Calculations on Au<sub>6</sub>In<sub>2</sub>BiSb<sub>3</sub> (space group Pm, no. 6) with DFT-r2SCAN yield a N(E) within ~0.4 eV of E<sub>F</sub> of 0.350 states/eV per atom and a mixing enthalpy with respect to Cmcm Au<sub>3</sub>InBi<sub>2</sub> and Cmcm Au<sub>3</sub>InSb<sub>2</sub> of -1.380 meV per atom.
Calculations on N substituting for S (site 2 of 5) in CdZn7S5Se3 (space group P3m1) (1 in 15) with MACE-MPA-0 (machine-learned potential) yield an energy of substitution of 2.95 eV.
With DFT-PBEsol, we obtain for Sc<sub>2</sub>AgGa<sub>2</sub> (space group P4/mbm, no. 127) (remark: without LO-TO splitting) a maximum zone-center phonon frequency (no LO-TO splitting) of 278 cm⁻¹.
With revTPSS, we obtain for Ti<sub>2</sub>GeO<sub>6</sub> (space group C222, no. 21) (remark: doubtful: the cell and its end members may not have kept one structure) a mixing enthalpy with respect to P6222 TiO<sub>2</sub> and P6222 GeO<sub>2</sub> of -20.30 meV per atom.
Calculations on the (100) surface of NaLiZnO2 (space group C2/m) (15.8 Å film) with HISS yield an E<sub>vac</sub> − E<sub>CBM</sub> of 1.39 eV.
Calculations on the (110) surface of MgTaPt<sub>2</sub> (space group P4/mmm, no. 123) (12.1 Å film) with rev-vdW-DF2 (remark: doubtful: it includes the strain energy of another functional's geometry) yield a specific surface energy of 2.14 J m⁻².
With optPBE-vdW, we obtain for CoPt<sub>6</sub>Ni<sub>5</sub> (space group P4/mmm, no. 123) a N(E) within ~0.4 eV of E<sub>F</sub> of 1.458 states/eV per atom, a spin polarisation of the electronic states near the Fermi level of -39.64 % and a maximum local spin moment of 1.923 Bohr magnetons.
With DFT-PBEsol, we obtain for neutral V<sub>Mn</sub> in CaMn<sub>2</sub>Bi<sub>2</sub> (space group P-3m1, no. 164) (30-atom cell) (remark: doubtful: the moment doesn't fit the electron count, so bands are partly filled on this k-mesh) a computed gap between the highest occupied and lowest unoccupied levels of 0.000 eV.
With DFT-r2SCAN, we obtain for In<sub>Zn</sub> (site 1 of 6) in Mg<sub>2</sub>Zn<sub>6</sub>S<sub>7</sub>Se (space group Cm, no. 8) (1 in 12) a lattice parameter along the a axis of 26.36 Å, a unit cell dimension b of 3.926 Å, a c-axis lattice parameter of 6.816 Å, a ⟨d⟩ from the doped site to its 4 NNs of 2.619 Å and an atomic volume change ΔΩ/Ω<sub>0</sub> of 2.791 %.
Calculations on the (100) surface of BeZnGe<sub>2</sub>As<sub>4</sub> (space group I-4, no. 82) (11.0 Å film) with DFT-HSE06 yield a specific surface energy of 1.01 J m⁻².
Calculations on PbTi<sub>3</sub>O<sub>7</sub> (space group P2<sub>1</sub>/m, no. 11) with DFT-r2SCAN yield a mean interatomic distance between lead and its 5 nearest neighbouring atoms of 2.494 Å.
With DFT-HSE06, we obtain for the (010) surface of CdHgSe<sub>2</sub> (space group Cm, no. 8) (10.8 Å film) a computed E<sub>g</sub>^dir of 1.466 eV.
Calculations on Na<sub>2</sub>Te<sub>2</sub>AsPO<sub>10</sub> (space group P1, no. 1) with r²SCAN-L yield a median of the optical transition energies of 7.909 eV.
With v2-sregTM, we obtain for a vanadium-for-niobium substitution in wolframite-type ScNbO<sub>4</sub> (12.5% V) a computed largest E<sub>g</sub> near the Fermi energy of 2.927 eV and a computed gap between the highest occupied and lowest unoccupied levels of 2.927 eV. In the lab, ScNbO4 (P2/c) shows an optical gap of 4.8 eV (from a fit with excitons, not a Tauc plot, at room temperature, by diffuse reflectance, on a powder).
With r²SCAN+D3(BJ), we obtain for a freestanding sheet of SrS<sub>2</sub>O<sub>6</sub> (space group R3, no. 146) (3 layers) a computed band gap E<sub>g</sub> of 6.16 eV.
With PET-OMat-S (machine-learned potential), we obtain for As<sub>Al</sub> in MoSi2-type Au<sub>2</sub>Al (space group I4/mmm, no. 139) (1 in 9) an energy of substitution of 1.71 eV.
With DFT-r2SCAN, we obtain for the (110) surface of Pd<sub>4</sub>SiP (space group I4<sub>1</sub>/amd, no. 141) (6.0 Å film) (remark: doubtful) a N(E) within ~0.2 eV of E<sub>F</sub> of 0.462 states/eV per atom.
With DFT-r2SCAN, we obtain for neutral Na<sub>Mg</sub> in KNaMg<sub>2</sub>P<sub>2</sub> (space group P4mm, no. 99) (24-atom cell) a M<sub>tot</sub> per cell of 1 Bohr magnetons and a maximum local spin moment of 0.168 Bohr magnetons.
Calculations on neutral As<sub>Al</sub> (next to 2 As and 2 Sb) in InAl<sub>3</sub>As<sub>2</sub>Sb<sub>2</sub> (space group P-4m2, no. 115) (32-atom cell, from the pure elements) with DFT-HSE06 (remark: doubtful: it includes the strain energy of another functional's geometry) yield a formation energy E<sub>f</sub> of 2.12 eV.
With DFT-HSE06, we obtain for the (100) surface of ScRh2Si2 (space group I4/mmm) (5.9 Å film) a N(E) within ~0.2 eV of E<sub>F</sub> of 0.322 states/eV per atom.
Calculations on RhGeTe (space group Pbca, no. 61) with DFT-HSE06 yield a computed band gap E<sub>g</sub> of 0.70 eV.
With DFT-PBEsol, we obtain for the (001) surface of ZrTiO<sub>4</sub> (space group P2<sub>1</sub>, no. 4) (10.2 Å film) a valence band maximum below the vacuum level of 4.06 eV.
With PET-OMAD-S (machine-learned potential), we obtain for the (110) surface of WRhPt (space group I4mm, no. 107) (5.8 Å film) a specific surface energy of 2.81 J m⁻².
Calculations on Zr substituting for Bi in Ca2BiAsO6 (space group Cmc21) (1 in 4) with DFT-PBEsol yield an energy of substitution of -4.36 eV.